Computed values

## bismuth monotelluride (P6_3/mmc, No. 194)
HSE06 results
remark: doubtful: it includes the strain energy of another functional's geometry
ΔH_f: 0.17 eV per atom
observed: BiTe (P-3m1): formation enthalpy -34 kJ/mol (298 K, EMF of concentration cells)

## Au8Cd3 (C2/m, No. 12)
optB86b-vdW results
remark: doubtful: it includes the strain energy of another functional's geometry
ΔH_f: -0.13 eV per atom

## Mo2NbGe2 (P4/mbm, No. 127)
HSE06 results
remark: doubtful: it includes the strain energy of another functional's geometry
ΔH_f: -0.09 eV per atom

## ordered Mg0.5Hg0.5SnSe2 (Imma, No. 74), ordered Imma structure with 62% unlike-atom pairs
HSE06 results
remark: doubtful: it includes the strain energy of another functional's geometry
ΔH_f: -0.52 eV per atom

## Ti8AgAuAl6 (I4/mmm, No. 139)
r2SCAN results
ΔH_f: -0.39 eV per atom

## TiAgF6 (Fm-3m, No. 225)
r²SCAN-L results
ΔH_f: -2.60 eV per atom

## BaSrMgGa2As4 (Cm, No. 8)
SevenNet-l3i5 (machine-learned potential) results
ΔH_f: -0.75 eV per atom

## GeSn8C3 (P3m1, No. 156)
r2SCAN results
ΔH_f: 0.61 eV per atom

## Sc2In2GaN5 (R-3m)
PBEsol results
ΔH_f: -0.75 eV per atom

## Sc3HfAg4 (I4/mmm, No. 139), ordered I4/mmm structure with 42% unlike-atom pairs
PET-OMat-S (machine-learned potential) results
ΔH_f: -0.18 eV per atom

## CoPtCu6 (P-6m2, No. 187)
r²SCAN+rVV10 results
ΔH_f: 0.04 eV per atom

## PtCu3Al4 (Im-3m)
HSE06 results
ΔH_f: -0.45 eV per atom